First-principles data

Q: What does WC give for Nb2Mo2CN3 (No. 10) (uniaxial strain ε = +2% along [010])?
A: The electronic density of states near the Fermi level (within about 0.2 eV) is 0.279 states/eV per atom.

Q: What does SevenNet-0 (machine-learned potential) give for ScGa2Al3N6 (No. 12)?
A: The ΔE_f is -0.98 eV atom⁻¹.

Task: estimate the LDA result for MgSiAs2 (No. 33).
Answer: ΔE_f -0.29 eV atom⁻¹

Task: estimate the MS2 result for B3 ZnO (uniaxial strain ε = +3% along [111]) (remark: without LO-TO splitting).
Answer: highest Γ-point phonon frequency 381 cm⁻¹
Experiment gives ZnO (P63mc) a highest zone-centre phonon of 552 cm⁻¹ (the silent B1 mode, at 10 K, by inelastic neutron scattering, on a single crystal).